DFT results

PET-OMAD-S (machine-learned potential) predicts that tetragonal Pd₂AuAl (P4/mmm) (remark: without LO-TO splitting) has a top optical phonon of 318 cm⁻¹.
r²SCAN+rVV10 predicts that hexagonal TiWS₂Te₂ (P6̄m2) has a net moment of 0.02 μB per atom.
N12 predicts that Li2AlCoO4 (P2/m) (remark: doubtful) has a static permittivity of 12.6.
HSE06 hybrid DFT gives monoclinic CsI₂ (C2/m) a lowest optical phonon at the zone centre (negative if imaginary) of 11.51 cm⁻¹.
rVV10 gives monoclinic In₂Sb₂TeS₃Se₂ (Pm) (remark: doubtful) a mean electron mass of 0.28 electron masses.
r2SCAN meta-GGA gives rhombohedral Zn₅S₃SeTe (R3m) a lowest optical phonon at the zone centre (negative if imaginary) of 37.02 cm⁻¹, a mean lattice thermal conductivity at 300 K of 9.778 W/(m K), a lattice thermal conductivity across the c axis at 300 K of 11.35 W/(m K) and a mean lattice thermal conductivity at 300 K with a single isotope of each element of 10.13 W/(m K).
r2SCAN meta-GGA predicts that hexagonal Li₆AsBi (P6̄m2) has an energy of formation of -0.72 eV per atom.
DFT (PBEsol) predicts that trigonal ZrFe₅O₃ (P31m) has a net moment of 1.58 μB per atom.
PET-OMat-S+D3(BJ) (machine-learned potential) gives rhombohedral InAl₄PAs₄ (R3m) an energy of formation of -0.37 eV per atom.
PBEsol+DMFT gives tetragonal Sc₂TiAuC (P4/mmm) (P = 4 GPa) a largest lasting moment of a d shell in the paramagnet of 0.160 μB, a largest instantaneous moment of a d shell of 1.558 μB and a mass enhancement of the quasiparticles of 1.077.
Experimentally, TiO2 (P42/mnm) has a volume of 10.39 Å³/atom (300 K, diffraction). DFT (PBEsol) gives titanium dioxide(B) (C2/m) a volume of 11.8 Å³ per atom.
r²SCAN+D3(BJ)-ATM predicts that RaHfO3 (Pm-3m) has a static permittivity of 33.7.
In the lab, BaSi2 (orthorhombic, Pnma) shows a highest zone-centre phonon of 486 cm⁻¹ (film, Raman microscopy). DFT-LDA gives hexagonal barium disilicide (P6/mmm) (remark: without LO-TO splitting) a top optical phonon of 439 cm⁻¹.
DFT (PBEsol) gives orthorhombic PbCd₄Se₅ (Imm2) a computed band gap of 1.23 eV.
r2SCAN meta-GGA predicts that hexagonal ZrPdGe (P6₃mc) has an energy of formation of -0.88 eV per atom.
LC-ωPBE gives AuSbSe2 (R-3m) a volume of 28.1 Å³ per atom.
HSE06 hybrid DFT gives Pb2SSe (I41/amd) (remark: without LO-TO splitting) a top optical phonon of 175 cm⁻¹.
GAM predicts that monoclinic ordered Ta₀.₅Nb₀.₅As₂ (Cm) (-1.5% [001] uniaxial strain) has a volume of 17.7 Å³ per atom.
r²SCAN+D3(BJ) predicts that La2InSbTe6 (Cm) (remark: doubtful) has a mean electron mass of 0.45 electron masses.
r2SCAN meta-GGA predicts that Ba2IrNiO6 (Fm-3m) has a shear modulus (Hill average) of 76.12 GPa, a Young's modulus (Hill average) of 194.2 GPa, a largest spin moment on one atom of 1.763 μB, a Poisson's ratio (Hill average) of 0.276, a longitudinal speed of sound in a polycrystal of 5.559 km/s and a transverse speed of sound in a polycrystal of 3.093 km/s.
SevenNet-0 (machine-learned potential) predicts that tetragonal NaBaAgPbSe₄ (I4̄) has a shear modulus (Hill average) of 10.17 GPa, a Young's modulus (Hill average) of 27.28 GPa, an elastic constant C11 of 50.39 GPa, an elastic constant C12 of 29.67 GPa, an elastic constant C13 of 18.73 GPa and an elastic constant C33 of 33.65 GPa.
r2SCAN meta-GGA predicts that orthorhombic Ba₄P₂O (Cmce) (ε_biax = -0.5% in the (001) plane) has an energy relative to the unstrained cell of 0.303 meV/atom and a mean in-plane stress, positive in tension of -0.305 GPa.
r2SCAN meta-GGA predicts that monoclinic Ag₄SrPbO₄ (C2) has a transverse speed of sound in a polycrystal of 1.258 km/s and an elastic Debye temperature of 161.3 K.
DFT (PBEsol) gives orthorhombic Sc₂NiZnSi₂ (Pmm2) (remark: doubtful: it relaxed to a cell whose proportions differ from the given one's by over 8%) a lowest optical phonon at the zone centre (negative if imaginary) of 115.3 cm⁻¹.